First-principles data

Compound; Space group; System; Theory; Remark; Result; experiment
Al4CoIr2La; R-3m, rhombohedral; neutral aluminum monovacancy (V_Al) (13-fold site), 32-atom cell; r²SCAN; -; density of electronic states g(E) within roughly 0.4 eV on either side of the Fermi level 0.491 states/eV per atom; -
RhCu4Zn5; P4/mmm; -; MACE-MPA-0 (machine-learned potential); -; average volume per atom 13.2 Å³ per atom; -
NbAs; I41md; In substituting for Nb, 1 in 18; r2SCAN+SOC; doubtful; energy of substitution 3.41 eV; -
(010)-oriented ordered Cd0.2Zn0.8Te surface; Cm, monoclinic; 6.5 Å film; vdW-DF-cx; doubtful: it includes the strain energy of another functional's geometry; surface energy 0.44 J m⁻²; -
MgSO4; I-4, tetragonal; selenium incorporated on the sulfur sublattice (Se_S), 1 in 4; r²SCAN; -; "a 5.222 Å; lattice parameter c 7.632 Å; average distance from the dopant site to its 4 nearest neighbors 1.642 Å; relative variation of the volume per atom 2.108 %"; -
TiSn2O4; P4_2/mbc, tetragonal; molybdenum incorporated on the tin sublattice (Mo_Sn), 1 in 8; HSE; -; "calculated largest energy gap near the Fermi level 0.582 eV; calculated highest occupied to lowest unoccupied eigenvalue gap 0.000 eV; net μ_spin per cell 4 Bohr magnetons; largest atomic spin magnetic moment 1.629 Bohr magnetons"; undoped TiSn2O4 (P42/mbc): band gap 1.5 eV (powder, surface photovoltage spectroscopy)
AlTa2Ti2C3; P3m1, trigonal; -; HSE; -; "density of electronic states g(E) within roughly 0.4 eV on either side of the Fermi level 0.225 states/eV per atom; Hill-averaged shear modulus G_H 170.8 GPa; VRH Young's modulus 408.0 GPa; elastic stiffness constant C11 468.1 GPa; elastic stiffness constant C12 113.9 GPa; elastic stiffness constant C13 113.8 GPa"; -
(010)-oriented CuLaSrTe3 surface; P2_1/m, monoclinic; 8.7 Å film; HSE; -; conduction band minimum below the vacuum level 3.10 eV; -